Q: What does r2SCAN give for the Zn_Si defect (10-fold site) in NiCoSi4 (space group #166) (substituted fraction x = 1/16)?
A: The substitution energy E_sub is 0.97 eV.

Q: What does revPBE give for Cs2TeSe2 (space group #36) (remark: doubtful: it includes the strain energy of another functional's geometry)?
A: The enthalpy of mixing ΔH_mix from the Cc end members Cs2Te3 and Cs2Se3 is -39.98 meV atom⁻¹.

Task: estimate the revPBE+D3(BJ) result for Ga2PAs (100) (space group #31) (5.9 Å thick film).
Answer: E_vac − E_CBM 4.33 eV

Q: What does PET-MAD-S 1.6 (machine-learned potential) give for the In_Ge defect in GeSi3 (space group #148) (substituted fraction x = 1/8)?
A: The substitution energy E_sub is 0.42 eV.

Task: estimate the PBE result for a neutral N interstitial in HfTiN2 (space group P4/mmm) (32-atom cell).
Answer: N(E) within ~0.4 eV of EF 0.364 states/eV per atom

Task: estimate the HSE06@PBE result for beta-GaInO3 (100) (19.0 Å thick film) (remark: doubtful: differences from other cells or methods may come from unequal k-meshes, smearings or other settings).
Answer: calculated minimum direct energy gap 3.360 eV
In experiments on bulk GaInO3 (β-Ga2O3 type, C2/m), the band gap is 3.3 eV (approximate).

Q: What does PBEsol give for the (110) face of lanthanum monoxide (LaO) (space group #225) (5.4 Å thick film)?
A: The WF is 2.62 eV.

Task: estimate the vdW-DF-cx result for a neutral Si-on-Sb antisite (next to 1 Si and 3 Zn) in ZnSiSb2 (space group R3m) (28-atom cell).
Answer: N(E) within ~0.4 eV of EF 0.245 states/eV per atom

Q: What does PBE give for AlGaO3 (11-20) (space group #161) (9.8 Å thick film)?
A: The ionization energy is 7.17 eV.

Task: estimate the PBEsol result for the Sb_Ca defect in orthorhombic calcium chloride (space group #58) (25% Sb substitution).
Answer: total spin magnetic moment of the cell 1 μB and maximum local spin moment 0.365 μB

Q: What does PBE+D3(BJ) give for Ga4TeSe2S (space group #156)?
A: The elastic stiffness coefficient c13 is 12.43 GPa, the elastic stiffness coefficient c33 is 35.98 GPa and the elastic stiffness coefficient c44 is 11.85 GPa.

Task: estimate the SevenNet-l3i5+D3(BJ) (machine-learned potential) result for YbBaPBr (space group #160).
Answer: enthalpy of formation -1.66 eV/atom

Q: What does LDA give for the V_O⁰ defect in a sheet of chromium(III) oxychloride (CrOCl) (cell size N_atoms = 24)?
A: The vertical distance between the top and bottom atoms is 5.007 Å, the average outward movement of the atoms coordinating the defect site is -0.013 Å and the maximum change in position of a host atom is 0.081 Å.

Task: estimate the rVV10 result for a 2D sheet of ZrHf2S2Se4 (space group #8) (layer count 2).
Answer: E_vac − E_CBM 5.18 eV

Q: What does PBE give for ZnCo2Fe (space group #123) (remark: without LO-TO splitting)?
A: The maximum zone-center phonon frequency (no LO-TO splitting) is 273 cm⁻¹.

Q: What does mBJ give for the Ag_Li defect in AlLiNa2H6 (space group #225) (substituted fraction x = 1/4)?
A: The calculated widest band gap in the vicinity of the Fermi level is 3.179 eV and the calculated energy gap between occupied and unoccupied states is 3.179 eV.

Q: What does PBEsol give for the N_B defect (site 1 of 2) in V3Ta3B4 (space group #10) (25% N substitution) (remark: doubtful: the average over energy may be far from the value at the Fermi level itself, and can even change the other way)?
A: The N(E) within ~0.4 eV of EF is 0.388 states/eV per atom.

Task: estimate the HSE06 result for CsK3Ag2SbBi (space group #6).
Answer: calculated energy band gap 1.37 eV

Task: estimate the MACE-MPA-0 (machine-learned potential) result for silica (SiO2) (space group #1).
Answer: volume per atom 17.5 Å3/atom
In experiments on SiO2 (P1), the volume is 14.74 Å³/atom (diffraction).

Task: estimate the MACE-MPA-0 (machine-learned potential) result for TaNbW3 (space group I4mm).
Answer: enthalpy of formation -0.09 eV/atom

Q: What does LDA give for BaAsBr (010) (space group #9) (9.8 Å thick film) (remark: doubtful: the cells may differ in a second way, such as a distortion that only some of them made, so their differences needn't come from the stated change)?
A: The calculated minimum direct energy gap is 0.273 eV.

Task: estimate the HSE06 result for Zn2BeSSe2 (11-20) (space group #156) (5.7 Å thick film).
Answer: calculated minimum direct energy gap 3.289 eV

Q: What does PBEsol give for the (0001) face of hafnium carbide (HfC) (space group #194) (9.3 Å thick film) (remark: doubtful: it includes the strain energy of another functional's geometry)?
A: The surface energy per unit area is 1.91 J m-2.
In experiments on HfC (phase not stated), the mean surface energy is 2.13 J/m² (1723 K, multiphase equilibrium).

Task: estimate the PBE result for the (001) face of lead iodide (PbI2) (space group #136) (4.7 Å thick film).
Answer: ionization energy 6.11 eV